First-principles data

Compound  Space group  System  Theory  Remark  Result  experiment
wurtzite gallium(III) nitride  -  uniaxial strain ∥ [1-100]: +2.4%  Stillinger-Weber (force field)  without LO-TO splitting  top zone-centre optical mode 859 cm⁻¹  unstrained GaN (P63mc): highest zone-centre phonon = 692 cm⁻¹ (300 K, inelastic x-ray scattering)
Pt2NiCu9  No. 123  biaxially strained by -3% in the (110) plane  DFT-LDA  -  E_strain 20.67 meV/atom; mean in-plane stress σ∥ (positive = tensile) -9.716 GPa  -